{"formula": "GaAs", "sg": "F-43m", "case": "on the lattice of GaP", "xc": "DFT-HSE06", "theoretical minimum direct band gap [eV]": 2.478, "expt.": "unstrained GaAs (F-43m): band gap 1.42 eV (300 K, bulk)"}
{"formula": "Pb2ZrSnO6", "sg": "Pmm2", "xc": "WC", "theoretical minimum direct band gap [eV]": 2.640}
{"formula": "InCuS2", "sg": "P3m1, no. 156", "case": "cell parameters taken from ScCuS2", "xc": "HSEsol", "theoretical minimum direct band gap [eV]": 1.859, "expt.": "unstrained InCuS2 (chalcopyrite, I-42d): band gap 1.5 eV"}
{"formula": "Hf2ZrS4Se2", "case": "2D sheet, +3.2% uniaxial strain along the shortest lattice vector, other dimensions fixed", "xc": "HSE06@PBE", "theoretical minimum direct band gap [eV]": 2.276}
{"formula": "2H-AgInO2", "sg": "P63/mmc", "case": "-3% biaxial strain in the (0001) plane", "xc": "DFT-r2SCAN", "theoretical minimum direct band gap [eV]": 1.334, "expt.": "unstrained AgInO2 (3-layer polytype, R-3m): smallest direct gap 3.0 eV (powder, diffuse reflectance)"}
{"formula": "rutile TiO2", "sg": "P42/mnm", "case": "+3.6% biaxial strain in the (001) plane, other dimensions held", "xc": "GW (G₀W₀@PBE)", "theoretical minimum direct band gap [eV]": 3.207, "expt.": "unstrained TiO2 (rutile, P42/mnm): smallest direct gap 3.2 eV"}
{"formula": "α-LiGaO2", "case": "uniaxial strain ∥ [0001]: -1%", "xc": "PBE0@PBE", "theoretical minimum direct band gap [eV]": 6.612, "expt.": "unstrained LiGaO2 (Pna21): band gap 5.6 eV (powder, optical band gap)"}
{"formula": "ordered Cd0.5Mg0.5S0.5Se0.5", "sg": "Pmm2, no. 25", "xc": "DFT-PBEsol", "theoretical minimum direct band gap [eV]": 1.587}
{"formula": "ilmenite-type LiNbO3", "sg": "R-3, no. 148", "xc": "HSE06@PBE", "theoretical minimum direct band gap [eV]": 5.909, "expt.": "LiNbO3 (R3c): smallest direct gap 3.9 eV (single crystal, 298 K, direct transition)"}
{"formula": "ordered GaSe0.5S0.5", "case": "2D sheet, uniaxial strain of -1% parallel to the shortest primitive vector", "xc": "revTPSS", "theoretical minimum direct band gap [eV]": 2.381}
{"formula": "Mg3Se2Te", "sg": "P3m1, no. 156", "xc": "WC", "theoretical minimum direct band gap [eV]": 1.525}
{"formula": "In2NCl", "sg": "R3m, no. 160", "xc": "r²SCAN+D3(BJ)", "theoretical minimum direct band gap [eV]": 0.943}
{"formula": "CdInAlS4", "case": "2D sheet", "xc": "PBE+D3(BJ)", "theoretical minimum direct band gap [eV]": 0.941}
{"formula": "Ga6PAs5", "sg": "P3m1", "case": "+2.4% biaxial strain in the (10-10) plane, other dimensions held", "xc": "PBE0@PBE", "theoretical minimum direct band gap [eV]": 1.504}
{"formula": "LiScS2", "sg": "P-6m2, no. 187", "xc": "PBE0", "theoretical minimum direct band gap [eV]": 2.632}
{"formula": "Cd3TeO6", "sg": "P21/c", "case": "+3% biaxial strain in the (010) plane", "xc": "HSE06@PBE", "theoretical minimum direct band gap [eV]": 1.947}
{"formula": "ordered PbHf0.5Ti0.5O3", "sg": "R3m, no. 160", "xc": "PBEsol+U", "theoretical minimum direct band gap [eV]": 2.807}
{"formula": "TiSnSi2O8", "sg": "C2", "case": "on the lattice of SnSi2GeO8", "xc": "DFT-r2SCAN", "theoretical minimum direct band gap [eV]": 4.220}
{"formula": "Pb2ZrTiO6", "sg": "P4mm", "xc": "DFT-HSE06", "theoretical minimum direct band gap [eV]": 4.022}
{"formula": "Cd3S2Se", "sg": "P3m1", "xc": "DFT (LDA)", "theoretical minimum direct band gap [eV]": 0.577}
{"formula": "W2MoO9", "sg": "Cmmm", "case": "+1.6% biaxial strain in the (001) plane, other dimensions held", "xc": "PW91", "remark": "doubtful: the gap is so narrow that the bands may be crossed or inverted", "theoretical minimum direct band gap [eV]": 0.796}
{"formula": "GaBAsP", "sg": "R3m, no. 160", "case": "uniaxial strain ∥ [1-100]: +0.75%", "xc": "HSE06@PBE", "theoretical minimum direct band gap [eV]": 1.929}
{"formula": "A-type La2O3", "xc": "GW (G₀W₀@PBE)", "theoretical minimum direct band gap [eV]": 5.532, "expt.": "La2O3 (C-form, Ia-3): optical gap 5.6 eV (film, onset of strong absorption, UV absorption edge)"}
{"formula": "ordered GaSe0.25S0.75", "sg": "P3m1, no. 156", "case": "uniaxial strain ∥ [1-100]: -2.4%", "xc": "HSE06@PBE", "theoretical minimum direct band gap [eV]": 2.365}